Ga$_{5}$Al$_{5}$C$_{6}$P$_{2}$ (P3m1) by MACE-MPA-0 (machine-learned potential) (remark: without LO-TO splitting) => highest phonon wavenumber at q = 0 (without LO–TO splitting) 708 1/cm
dimolybdenum nitride (Mo$_{2}$N) (R$\bar{3}$m), uniaxial strain ε = +1.5% along [0001] by LDA => near-Fermi-level density of states (DOS, window half-width ≈ 0.2 eV) 0.561 states/eV per atom, average Fermi velocity 4.101 10⁵ m/s
LaVGe$_{3}$ (lanthanum vanadium germanide) (P6$_{3}$/mmc) by PBE => atomic volume 19.5 Å^3/atom
C15 NbCr$_{2}$ (Fd$\bar{3}$m), -2% isotropic strain within the (111) plane by PBEsol => atomic volume 13.3 Å^3/atom [experiment: unstrained NbCr2 (Fd-3m): volume 14.13 Å³/atom (diffraction)]
2H-tungsten diselenide by PBE => average electron effective mass 0.44 m_0
MgGeSn2N4 (C2), +1.5% shear strain between [001] and [010] by r2SCAN+rVV10 => computed minimum direct band gap 1.332 eV
CsTiICl$_{2}$ (P4/mmm), uniaxial strain ε = -0.75% along [100] by PBE => magnetization M 0.40 Bohr magnetons per atom
NaV$_{2}$S$_{4}$ (sodium vanadium sulfide) (P2/m) by PBE => atomic volume 19.1 Å^3/atom